Computed values

B2 MgY
functional: MACE-MPA-0 (machine-learned potential)
polycrystalline P-wave velocity: 4.861 km s⁻¹
transverse wave speed cT in a polycrystalline solid: 2.867 km s⁻¹
Debye temperature ΘD from the average sound velocity: 313.0 K

LuTbMn4 (F-43m)
functional: SevenNet-0 (machine-learned potential)
polycrystalline P-wave velocity: 3.432 km s⁻¹
transverse wave speed cT in a polycrystalline solid: 0.988 km s⁻¹
Debye temperature ΘD from the average sound velocity: 134.4 K

GaRu3C (Pm-3m), lattice fixed to that of ZrRu3C
functional: PET-OMat-S (machine-learned potential)
polycrystalline P-wave velocity: 6.029 km s⁻¹
transverse wave speed cT in a polycrystalline solid: 3.437 km s⁻¹
Debye temperature ΘD from the average sound velocity: 475.4 K

Ba2PbSnO6 (Fm-3m)
functional: DFT (PBEsol)
polycrystalline P-wave velocity: 5.502 km s⁻¹
transverse wave speed cT in a polycrystalline solid: 3.198 km s⁻¹
Debye temperature ΘD from the average sound velocity: 429.7 K

Mg3GaN (Pm-3m)
functional: PET-MAD-S 1.6 (machine-learned potential)
polycrystalline P-wave velocity: 6.426 km s⁻¹
transverse wave speed cT in a polycrystalline solid: 3.825 km s⁻¹
Debye temperature ΘD from the average sound velocity: 506.0 K

AlAs (Pa-3)
functional: DFT (PBEsol)
polycrystalline P-wave velocity: 5.623 km s⁻¹
transverse wave speed cT in a polycrystalline solid: 3.235 km s⁻¹
Debye temperature ΘD from the average sound velocity: 388.4 K
measured: AlAs (F-43m): longitudinal speed of sound 5.7 km/s (approximate, derived from GaAs/AlAs superlattice line frequencies with elastic model, along growth axis, Raman folded acoustic phonons); AlAs (sphalerite, F-43m): Debye temperature 417 K

tungsten
functional: PET-MAD-S 1.6 (machine-learned potential)
polycrystalline P-wave velocity: 4.578 km s⁻¹
transverse wave speed cT in a polycrystalline solid: 2.562 km s⁻¹
Debye temperature ΘD from the average sound velocity: 337.4 K
measured: longitudinal speed of sound 5.41 km/s (bulk (plate) velocity, drawn), transverse speed of sound 2.86 km/s (298 K), Debye temperature 315 K (calorimetric, fit at T near theta/2)

beta-cobalt
functional: SevenNet-0 (machine-learned potential)
polycrystalline P-wave velocity: 4.698 km s⁻¹
transverse wave speed cT in a polycrystalline solid: 2.510 km s⁻¹
Debye temperature ΘD from the average sound velocity: 376.2 K
measured: Debye temperature 410 K (cubic); Co (P63/mmc): longitudinal speed of sound 5.73 km/s (polycrystal), transverse speed of sound 3.04 km/s (polycrystal)

Ge4Se3S (Pm-3m)
functional: MACE-MPA-0 (machine-learned potential)
polycrystalline P-wave velocity: 4.541 km s⁻¹
transverse wave speed cT in a polycrystalline solid: 2.532 km s⁻¹
Debye temperature ΘD from the average sound velocity: 298.9 K

ε-FeSi (P213)
functional: DFT (PBEsol)
polycrystalline P-wave velocity: 8.204 km s⁻¹
transverse wave speed cT in a polycrystalline solid: 4.769 km s⁻¹
Debye temperature ΘD from the average sound velocity: 712.3 K
measured: Debye temperature 690 K (from elastic constants, ultrasonic elastic constants)

B1 scandium nitride, lattice fixed to that of HfN
functional: PET-OMat-S (machine-learned potential)
polycrystalline P-wave velocity: 9.577 km s⁻¹
transverse wave speed cT in a polycrystalline solid: 5.939 km s⁻¹
Debye temperature ΘD from the average sound velocity: 860.0 K
measured: unstrained ScN (Fm-3m): Debye temperature 721 K

B2 cobalt aluminide (Pm-3m)
functional: EAM (force field)
polycrystalline P-wave velocity: 5.612 km s⁻¹
transverse wave speed cT in a polycrystalline solid: 2.357 km s⁻¹
Debye temperature ΘD from the average sound velocity: 336.8 K
measured: Debye temperature 630 K (calorimetric, adiabatic low-temperature calorimetry)